With PBE0, we obtain for LaScTa2O8 in P2 (on the lattice of LaYTa2O8) a calculated VBM–CBM gap of 6.10 eV.
As measured, SrZrO3 (Pnma) has a volume of 13.79 Å³/atom (diffraction). With MACE-MPA-0 (machine-learned potential), we obtain for SrZrO3 in Imma a volume per atom of 14.4 Å^3/atom.
Calculations on Si5CGe4 in I-4m2 (-1% biaxial strain in the (001) plane) with GFN1-xTB (tight binding) yield an elastic strain energy of 1.983 meV/atom and an average in-plane stress (tensile positive) of -1.519 GPa.
In the lab, AlIn3P4 (alloy, P63mc) shows a band gap of 2.05 eV (nanostructure, 300 K, cathodoluminescence). With HSE06@PBE, we obtain for AlIn3P4 in P-43m a calculated lowest direct band-gap energy E_dir of 1.987 eV.
Calculations on SnCuO2 in P4mm (same cell size and shape as SnCdO2) with PBE+D3(BJ) yield an avg. Fermi velocity vF of 2.683 10⁵ m/s.
Calculations on Ba2InVO6 in P4/mmm with r²SCAN yield a ΔHf of -2.61 eV/atom.
Calculations on CuGaSeTe in P-6m2 with LDA (remark: doubtful: it includes the strain energy of another functional's geometry) yield a ΔHf of -0.15 eV/atom.
With PBE, we obtain for LaBiAl2O6 in I-42m (under biaxial strain of +1.5% in the (001) plane) an elastic strain energy of 4.068 meV/atom and an average in-plane stress (tensile positive) of 4.064 GPa.
With r²SCAN, we obtain for Al4P2AsSb in P-42m a volume per atom of 23.1 Å^3/atom.
Calculations on MgZn3O4 in Pmm2 (under biaxial strain of -1.5% in the (001) plane) with BLYP+D3 yield an elastic strain energy of 1.056 meV/atom and an average in-plane stress (tensile positive) of -0.974 GPa.
With PBE, we obtain for SnSi7C8 in R3m (under biaxial strain of +3% in the (0001) plane) a cell parameter a of 3.251 Å, a cell length c of 61.83 Å, a density ρ of 3.620 g/cm^3, a ⟨dNN⟩ of 1.912 Å, a minimum distance from Si to its nearest neighbors of 1.857 Å and a distance from silicon to the furthest atom in its first coordination sphere of 1.975 Å.
Calculations on a two-dimensional structure of tin diselenide (SnSe2) with HSEsol yield a VBM depth below vacuum of 6.19 eV.
Calculations on TaSi4C5 in P3m1 with PBEsol yield a density ρ of 5.292 g/cm^3, a ⟨dNN⟩ of 1.912 Å, a cell parameter a of 3.126 Å, a cell length c of 13.11 Å and a mean Ta-site bond distance (CN = 4) of 2.062 Å.
Experiment gives PbTe (Fm-3m) a volume of 33.61 Å³/atom (298 K, diffraction). Calculations on altaite (lead telluride) with PBEsol yield a volume per atom of 33.3 Å^3/atom.
Calculations on Au2Ga2SSe3 in P3m1 with PBE+D3(BJ) yield a ΔHf of -0.09 eV/atom.
With PBE+D2, we obtain for MnPd2Li in Fm-3m (same cell size and shape as MnPd2Sb) (remark: doubtful) an avg. Fermi velocity vF of 7.227 10⁵ m/s.